DFT results

C10H12N2O8S2 (P-1) by r2SCAN+D3(BJ) → volume 10.1 Å³/atom; vs experiment: volume 10.53 Å³/atom (diffraction)
IrIn6O12 (R-3), [0001] axis strained uniaxially by +0.5% by r2SCAN meta-GGA → volume 12.4 Å³/atom